Simulation summary

Compound & Space group & Case & Method & Remark & Result & lab value \\
\hline
ReMoO6 & P2/m & - & PBE & - & volume 15.0 Å³/atom & - \\
Sn3N4 (tin nitride) & #220 & - & HSE06@PBE & - & theoretical smallest direct gap 1.037 eV & Sn3N4 (γ, spinel, Fd-3m): band gap 1.6 eV (direct, approximate) \\
Ge4SSe2Te & #25 & - & PBEsol & - & density 5.645 g/cm³; mean distance to the nearest neighbour 2.656 Å; lattice constant a 3.928 Å; lattice constant b 5.623 Å; lattice constant c 8.099 Å; mean distance from the Ge site to its 6 nearest neighbours 2.826 Å & - \\
Be (beryllium) & #194 & - & PBE & - & density of states within about 0.2 eV of the Fermi level 0.059 states/eV per atom & - \\
CaFeCO4 & Cccm & - & PBE+U & - & largest spin moment on one atom 3.690 μB & - \\
Ni2AgSn & Fm-3m & +1.5% uniaxial strain along [111] & MS2 & - & density of states within about 0.2 eV of the Fermi level 0.529 states/eV per atom; mean Fermi velocity 6.609 10⁵ m/s & - \\
MgSiO3 (magnesium metasilicate) & #12 & +3% equibiaxial strain in (100), other strain components zero & MACE-MPA-0 (machine-learned potential) & - & energy relative to the unstrained cell 22.48 meV/atom; mean in-plane stress, positive in tension 10.73 GPa & - \\
SiO2 & P6222 & +0.5% uniaxial strain along [1-100] & PBE+D3(BJ) & - & theoretical smallest direct gap 5.886 eV & unstrained SiO2 (P42/mnm): optical gap 8.75 eV (single crystal, 290 K, optical absorption threshold) \\
Ga3AlN4 & #8 & Cm ordering, 46% unlike pairs & HSE06@PBE & - & theoretical band gap 3.77 eV & Al0.25Ga0.75N (alloy, amorphous): optical gap 4.1 eV (film, from transmission cutoff near 300 nm, UV-visible transmission) \\
delafossite copper indium oxide & #166 & +1.6% (11-20) biaxial strain & r2SCAN & - & volume 14.0 Å³/atom & unstrained CuInO2 (R-3m): volume 13.60 Å³/atom (diffraction) \\
Al4Ga3P7 & #160 & R3m ordering, 43% unlike pairs & revPBE+D3(BJ) & doubtful: it includes the strain energy of another functional's geometry & energy of formation -0.49 eV/atom & - \\
TaTiGaO6 & #102 & - & PBEsol & - & volume 10.7 Å³/atom & - \\
FeSi-type OsSi & P213 & - & PBE & without LO-TO splitting & top optical phonon 469 cm-1 & - \\
CuTi & #187 & - & EAM (force field) & doubtful: it relaxed to a cell whose proportions differ from the given one's by over 8% & elastic constant C44 36.99 GPa & - \\
RuMnAs & #189 & -1% (0001) biaxial strain & PBE & - & density of states within about 0.2 eV of the Fermi level 0.471 states/eV per atom; spin polarisation near the Fermi level -24.36 %; largest spin moment on one atom 3.553 μB; energy relative to the unstrained cell 2.650 meV/atom; mean in-plane stress, positive in tension -2.823 GPa & - \\
CrNb3Ti2N6 & #156 & - & PET-OMat-S (machine-learned potential) & - & elastic constant C44 153.1 GPa & - \\